Simulation summary

1. Ti2NbMoSi4 (space group Pmmm): r2SCAN volumetric mass density 5.584 g/cm3, ⟨d_NN⟩ 2.551 angstrom, cell length a 3.498 angstrom, b-axis length 4.509 angstrom, c-axis lattice parameter 7.484 angstrom, Mo-site bond length averaged over the 12 nearest neighbours 2.772 angstrom
2. InGa3As3Sb (space group R3m): r2SCAN ΔH_f -0.31 eV atom⁻¹
3. PtAg2Sn4 (space group C2/m): r2SCAN V/N 22.6 Å³/atom
4. Fe2CrCSn (space group P4/mmm), +1% biaxial strain in the (001) plane: rVV10 DOS within ~0.2 eV of E_F 0.760 states/eV per atom, near-E_F spin polarization -29.05 %, maximum site-projected spin moment 1.465 Bohr magnetons, MCA energy (positive for easy-axis anisotropy) 0.067 meV per atom, magnetocrystalline anisotropy energy per unit volume (positive values favor an easy axis) 0.877 MJ/m³, m_L (most magnetic element) 0.033 Bohr magnetons
5. Cu2NiSn (space group P4/mmm): LDA+SOC theoretical E_g 0.00 eV
6. Na2H11PO8 (space group Pmn21), +3% uniaxial strain along [100]: r2SCAN+D3(BJ) V/N 9.4 Å³/atom [experimental value: unstrained Na2H11PO8 (Pmn21): volume 9.40 Å³/atom (diffraction)]
7. Au4Ag3CdIn (space group P1): HSEsol DOS within ~0.4 eV of E_F 0.237 states/eV per atom
8. Ga4S4SeTe (space group C2/m), under 6 GPa pressure: PBEsol distance from Se to its farthest first-shell neighbor 2.954 angstrom, (V − V_0)/V_0 -7.395 %
9. IrIn2 (space group Fddd), (001) biaxial strain, ε = -1.5%: PET-MAD-S 1.6 (machine-learned potential) ΔE vs. the undeformed cell 5.873 meV per atom, average in-plane stress (tensile positive) -3.114 GPa
10. LiVSe2 (space group R3m), (0001) biaxial strain, ε = +0.75%: LDA (remark: doubtful) electron band mass 1.10 m0
11. Ca3As2 (space group P6_3/mmc): GW (G0W0 from r2SCAN) absorption edge at α = 10 μm⁻¹ 3.286 eV, R(589 nm) 18.93 %, 589 nm refractive index 2.541, extinction coefficient κ (λ = 589 nm) 0.000, 193 nm refractive index 1.702, extinction coefficient κ (λ = 193 nm) 1.862
12. CaLiBi (space group P63/mmc): PBEsol bulk modulus B 35 GPa
13. Zr5Cu2In (space group I4/mmm): PET-OMat-S (machine-learned potential) (remark: without LO-TO splitting) highest phonon wavenumber at q = 0 (without LO–TO splitting) 201 cm^-1
14. Cs3SO4F (space group P-43m): PBEsol theoretical lowest direct bandgap 4.607 eV
15. Ca2Cu3As (space group R-3m): PBEsol DOS within ~0.2 eV of E_F 0.497 states/eV per atom
16. CaScSeS (space group R3m), in the unit cell of CaYSeS: HSE06 DOS within ~0.2 eV of E_F 0.392 states/eV per atom, average Fermi velocity 5.446 10⁵ m/s